According to PBEsol, kotoite (Mg₃B₂O₆) ((010) in-plane biaxial strain of +0.75%) has a mean atomic volume of 9 Å3/atom. Experiment gives unstrained Mg3B2O6 (Pnnm) a volume of 9.29 Å³/atom (diffraction).
At the MACE-MPA-0 (machine-learned potential) level, Ba2BiTaO6 (R-3) (+1% biaxial strain in the (0001) plane) shows a mean atomic volume of 16 Å3/atom.
According to rev-vdW-DF2, Bi₂CoNiO₆ (P4mm) (uniaxially strained by -2% along [001]) has a mean atomic volume of 11 Å3/atom.
At the WC level, Cd₄MnS₅ (R3m) ((0001) in-plane biaxial strain of -2%) shows a mean atomic volume of 24 Å3/atom.
According to MACE-MPA-0 (machine-learned potential), HfNbAlC (P6₃mc) has a mean atomic volume of 16 Å3/atom.
At the PBEsol level, CsCu₂Br₃ (Cmcm) shows a mean atomic volume of 29 Å3/atom. As measured, CsCu2Br3 (Cmcm) has a volume of 29.52 Å³/atom (diffraction).
According to PBE, V₆Cu₂CO (P4/mmm) ((001) in-plane biaxial strain of +1.5%) has a mean atomic volume of 12 Å3/atom.
At the PBE level, SiGe₂P₄ (P2₁/m) shows a mean atomic volume of 23 Å3/atom.
According to PET-MAD-S 1.6 (machine-learned potential), Nb₂AuCuSi₄ (P4̄m2) has a mean atomic volume of 15 Å3/atom.
According to PBE, CoCu (C2/m) has a mean atomic volume of 11 Å3/atom.
According to PBEsol, marcasite-type FeSe₂ (Pnnm) has a mean atomic volume of 16 Å3/atom. In the lab, it shows a volume of 16.52 Å³/atom (198 K, diffraction).
According to PET-MAD-S 1.6 (machine-learned potential), Nb₃CN₂ (C2/m) (uniaxially strained by +2.4% along [001]) has a mean atomic volume of 11 Å3/atom.
At the SevenNet-l3i5 (machine-learned potential) level, InGa6P2Sb5 (R3m) shows a mean atomic volume of 28 Å3/atom.
According to r²SCAN+rVV10, Pb₂MgS₂Se (P3̄m1) has a mean atomic volume of 24 Å3/atom.
At the LDA level, GeBi2Sb2Te7 (P-3m1) (+3% biaxial strain in the (0001) plane) shows a mean atomic volume of 32 Å3/atom.
According to PET-MAD-S 1.6 (machine-learned potential), Cd₃Se₂Te (Immm) has a mean atomic volume of 25 Å3/atom.
According to PBEsol, CuGe₃Se₃Te (P4/mmm) has a mean atomic volume of 21 Å3/atom.
According to PET-OMat-S (machine-learned potential), VIn₃O₆ (R3) has a mean atomic volume of 13 Å3/atom.
At the LDA level, CoNiSnSi (P4mm) ((001) in-plane biaxial strain of -1.5%) shows a mean atomic volume of 13 Å3/atom.
At the PBE+D3 level, defect chalcopyrite ZnIn₂Te₄ ((001) in-plane biaxial strain of -1.6%) shows a mean atomic volume of 33 Å3/atom.
At the PBE level, Zn₄SSeTe₂ (Pm) (pressurized to 0.5 GPa) shows a mean atomic volume of 25 Å3/atom.
According to PBE+rVV10L, Mo₆PtNi (P4/mmm) has a mean atomic volume of 15 Å3/atom.
According to rVV10, Sn3Ge2 (R-3m) has a mean atomic volume of 26 Å3/atom.
According to MACE-MPA-0 (machine-learned potential), NiCu (Pmmn) has a mean atomic volume of 11 Å3/atom.
According to PET-OMAD-S (machine-learned potential), B2 KI has a mean atomic volume of 38 Å3/atom. In the lab, KI (Fm-3m) shows a volume of 43.78 Å³/atom (diffraction).
At the r2SCAN level, m-Ni₄B₃ shows a mean atomic volume of 8 Å3/atom. As measured, it has a volume of 8.52 Å³/atom (diffraction).
According to PET-MAD-S 1.6 (machine-learned potential), Ruddlesden-Popper Ba2ZrO4 (I4/mmm) has a mean atomic volume of 17 Å3/atom. Measurements on Ba2ZrO4 (I4/mmm) find a volume of 17.16 Å³/atom (diffraction).
At the rigid-ion Morse (force field) level, Ruddlesden–Popper Sr₄Ti₃O₁₀ (uniaxially strained by +0.8% along [100]) shows a mean atomic volume of 13 Å3/atom.
At the PBE level, alpha-Si₃N₄ (uniaxially strained by +2.4% along [112̄0]) shows a mean atomic volume of 11 Å3/atom. As measured, unstrained Si3N4 (P31c) has a volume of 10.49 Å³/atom (diffraction).
At the PET-OMat-S (machine-learned potential) level, NbMo₃N₄ (P2/m) shows a mean atomic volume of 10 Å3/atom.
At the PBEsol level, Mn₂CoNi (Fm3̄m) (pressurized to 6 GPa) shows a mean atomic volume of 11 Å3/atom.
According to PBEsol, HfZrO₄ (R3̄m) has a mean atomic volume of 11 Å3/atom.